First-principles data

| Compound | Space group | Case | measured | Method | Remark | Result |
|---|---|---|---|---|---|---|
| AgGaSSe | - | freestanding sheet | - | PBEsol | doubtful | WF 4.84 eV |
| HfMoO5 | No. 107 | - | - | PBE | - | calculated min. direct gap 0.924 eV |
| TiO2 | No. 180 | - | TiO2 (phase not stated): band gap 3.05 eV (above 800 K) | r2SCAN | - | calculated energy band gap 3.85 eV |
| NaMgP | No. 186 | +2.25% biaxial strain in the (0001) plane | - | GW (G₀W₀@LDA) | - | calculated energy band gap 1.63 eV |
| TaCrC2 | No. 123 | - | - | r2SCAN | - | B0 288 GPa |
| CuPt-ordered InAlP2 | No. 160 | -1.5% biaxial strain in the (0001) plane | - | PBE | - | length of lattice vector a 3.989 Å; c-axis lattice parameter 20.05 Å; density 3.673 g cm⁻³; avg. NN distance rNN 2.416 Å; shortest P nearest-neighbour distance 2.368 Å; maximum first-shell P–neighbour separation r_max 2.577 Å |
| GaAl2N3 | No. 156 | +2% uniaxial strain along [0001] | GaAl2N3 (alloy, P63mc): band gap 4.87 eV (film, optical transmittance and reflectance) | PBEsol | - | calculated energy band gap 2.76 eV |
| cubic CaTiO3 | Pm-3m | - | - | LDA | without LO-TO splitting | highest-frequency Γ mode without LO–TO splitting 624 cm^-1 |
| Al2B4N3P3 | No. 8 | -3% biaxial strain in the (001) plane | - | PBE+D3(BJ) | - | mean atomic volume 12.1 A^3/atom |
| CuSn3O4 | No. 123 | on the lattice of CdSn3O4 | - | PBE | - | electronic density of states near the Fermi level (within about 0.2 eV) 0.469 states/eV per atom; spin polarisation near the Fermi level -28.19 %; maximum local spin moment 0.235 μB |
| Sn2GePb5 | Pmm2 | +3% biaxial strain in the (001) plane, other dimensions held | - | PBE | - | electronic density of states near the Fermi level (within about 0.2 eV) 0.260 states/eV per atom; strain energy 13.55 meV atom⁻¹; mean in-plane stress (negative in compression) 1.685 GPa |
| InGaAlP3 | No. 156 | +2% biaxial strain in the (0001) plane | - | PET-OMat-S (machine-learned potential) | - | mean atomic volume 23.3 A^3/atom |